trigonal Ta2MoSiC4 (P3m1, No. 156); GGA-PBEsol; cell volume per atom 12.7 Å^3/atom
orthorhombic TaTi3C2Ge2 (Pmm2, No. 25), under uniaxial strain of -0.8% in the [001] direction; GGA-PBEsol; cell volume per atom 13.9 Å^3/atom
trigonal CoAs2O6 (P-31m, No. 162); SevenNet-l3i5 (machine-learned potential); cell volume per atom 10.3 Å^3/atom
Ba3Sr3Pb2SbGe3 (C2), -1% biaxial strain in the (010) plane; r²SCAN; unit cell dimension a 10.21 Å; b 12.34 Å; unit cell dimension c 6.703 Å; density ρ 5.749 g/cm³; average nearest-neighbor distance ⟨d_NN⟩ 3.150 Å; shortest Ge–neighbor distance in the first coordination shell 2.871 Å
monoclinic MgZn2Cl6 (C2/m, No. 12); HSE; computed E_g^dir 6.079 eV
tetragonal CaPbSeS (P4mm, No. 99); r²SCAN; elastic stiffness constant C13 18.52 GPa; elastic stiffness constant C33 127.5 GPa; elastic stiffness constant C44 21.50 GPa; ν (Hill average) 0.253; polycrystalline longitudinal elastic wave velocity v_l 4.188 km/s; polycrystalline shear wave velocity 2.410 km/s
orthorhombic Ti2Pd3NiGe3 (Amm2, No. 38); LAK (remark: doubtful: it includes the strain energy of another functional's geometry); E_form -0.37 eV atom⁻¹
orthorhombic MgPbSn2Te4 (Imma, No. 74), Imma atomic arrangement with 46% mixed pairs; r²SCAN; ΔE relative to the P2/m configuration 0.081 meV/atom
trigonal Hf3W2Se9Te (P3m1, No. 156); rVV10; computed energy band gap 0.00 eV
double perovskite tricalcium tungstate, at p = 1.5 GPa; r²SCAN; computed E_g^dir 3.842 eV
cubic Ca2MgSO6 (Fm-3m, No. 225); GGA-PBEsol; E_form -2.33 eV atom⁻¹
monoclinic Li2HgSiS3Se (Cc, No. 9); vdW-DF-C09 (remark: doubtful: it includes the strain energy of another functional's geometry); ΔE relative to the Cm ordered structure (67% unlike pairs) 9.466 meV/atom
tetragonal Mg4CuO5 (I4/m, No. 87); MACE-MPA-0 (machine-learned potential); lowest zone-center optical phonon frequency (negative if imaginary) 185.0 cm⁻¹
orthorhombic PbNb6S16 (Amm2, No. 38), at p = 2 GPa; GGA-PBEsol; average DOS within approximately ±0.4 eV of the Fermi level 0.331 states/eV per atom
tetragonal UPtP2 (P4/nmm, No. 129); rMS-RPBEl; magnetic moment 0.16 μB/atom
tetragonal V2Se (P4/nmm, No. 129), under uniaxial strain of +2.4% in the [001] direction; r2SCAN+D3(BJ); cell volume per atom 15.8 Å^3/atom
monoclinic ordered AgGaSe0.25S0.25Te1.5 (Pm, No. 6); GGA-PBEsol; computed energy band gap 0.00 eV
Ni7Ge (Fm-3m); LAK; average DOS within approximately ±0.2 eV of the Fermi level 0.832 states/eV per atom; spin polarization near E_F -60.14 %; maximum site-projected spin moment 0.908 μB
tetragonal CaRuC (P4/nmm, No. 129); LDA; average DOS within approximately ±0.2 eV of the Fermi level 0.421 states/eV per atom
cubic Ti3Si (Pm-3n, No. 223), constrained to the V3Si lattice; GGA-PBEsol (remark: doubtful); θ_D from the mean sound velocity 589.7 K
MgNiSn2O6 (R3), spins alternating (10-10) planes; HSE; magnetic moment 0.00 μB/atom
trigonal InGa4AlN6 (P3, No. 143); PET-OMAD-S (machine-learned potential); cell volume per atom 11.8 Å^3/atom
tetragonal VCuGa2 (P4/mmm, No. 123); GGA-PBEsol; unit cell dimension a 3.832 Å; unit cell dimension c 3.592 Å; density ρ 7.994 g/cm³; average nearest-neighbor distance ⟨d_NN⟩ 2.626 Å
cubic FeIrPtGa (F-43m, No. 216); SevenNet-0 (machine-learned potential); E_form -0.30 eV atom⁻¹
monoclinic SnPt2STe4Se (Cm, No. 8), +1.5% [001]/[010] shear strain; rVV10; average DOS within approximately ±0.2 eV of the Fermi level 0.310 states/eV per atom; strain energy E_s 0.264 meV/atom; τ_shear 0.210 GPa
tetragonal NaLiRaSnSe4 (I-4, No. 82); mTASK; absorption edge at α = 10 μm⁻¹ 3.765 eV; reflectance (589 nm) 12.50 %; index of refraction at 589 nm 2.094; absorption index k at 589 nm 0.000; index of refraction at 193 nm 2.445; absorption index k at 193 nm 0.977
tetragonal HfRh (P4/mmm, No. 123), constrained to the TaRh lattice; HSE; computed energy band gap 0.00 eV; vs experiment: unstrained HfRh (phase not stated): band gap = 0 eV (a metal, no gap)
rhombohedral In6GaP2Sb5 (R3m, No. 160); OFR2 (remark: doubtful: it includes the strain energy of another functional's geometry); E_form -0.15 eV atom⁻¹
tetragonal CrPd8 (I4/mmm, No. 139), collinear AFM, moments changing sign from one (001) plane to the next; HSE; computed energy band gap 0.00 eV
monoclinic MoAs2 (molybdenum diarsenide) (C2/m, No. 12); r²SCAN; cell volume per atom 17.0 Å^3/atom; vs experiment: MoAs2 (C2): volume = 16.77 Å³/atom (diffraction)
orthorhombic Ga2SeTe2 (Imm2, No. 44), under uniaxial strain of +1.5% in the [100] direction; r²SCAN (remark: doubtful); hole effective mass (harmonic mean over directions) 0.423 m₀
RbLuTe2 (P63/mmc); HSE; computed energy band gap 2.13 eV